Calculated properties

AgRhTeO6 (P-31c); r2SCAN meta-GGA; Ag 4d orbital occupancy per atom: 9.5; occupied Ag 4d band center relative to the Fermi level: -2.36 eV; Rh 4d orbital occupancy per atom: 6.9; occupied Rh 4d band center relative to the Fermi level: -3.48 eV; Te 5s orbital occupancy per atom: 0.8; occupied Te 5s band center relative to the Fermi level: -10.13 eV
MnFeIr6 (P4/mmm); r2SCAN meta-GGA; size of the spin moment per manganese atom with spin-orbit interaction included: 3.46 Bohr magnetons; size of the spin moment per iron atom with spin-orbit interaction included: 3.18 Bohr magnetons; size of the spin moment per iridium atom with spin-orbit interaction included: 0.19 Bohr magnetons; total spin magnetic moment with spin-orbit coupling: 0.74 μB per formula unit
Mg14NiCrO16 (Pmmm); r2SCAN+U; largest spin magnetic moment in an atom-centered sphere: 3.09 Bohr magnetons
CrRuGa (I4mm); r2SCAN meta-GGA; CIELAB lightness: 79; colour parameter a*: 1; CIE 1976 b* coordinate: 1; C*: 1
ε-InSe (P-6m2); r2SCAN+rVV10; mh* (ab plane): 1.6 m_e; c-axis hole mass mh,c: 0.11 m_e [experiment: InSe (gamma-rhombohedral, R3m): hole mass = 0.17 m_e (along c, quoted measured value from earlier work); InSe (γ, R3m): hole mass = 0.73 m_e (in the basal plane, photoluminescence)]
Ti6Ir5Zn (C2/m), 193Ir Mössbauer spectrum; r2SCAN meta-GGA; average Mössbauer isomer shift (IS) referenced to iridium metal: 1.47 mm/s
La6CoIrSn2 (C2/m); r2SCAN meta-GGA; Ir 5d orbital occupancy per atom: 7.9; occupied Ir 5d band center relative to the Fermi level: -3.35 eV; Sn 5s orbital occupancy per atom: 1.5; occupied Sn 5s band center relative to the Fermi level: -6.85 eV; Sn 5p orbital occupancy per atom: 3.1; occupied Sn 5p band center relative to the Fermi level: -1.50 eV
MgB (Fmmm); r2SCAN meta-GGA; real relative permittivity (n² − k²) at 633 nm: -11; imaginary permittivity ε″ at 633 nm: 6.9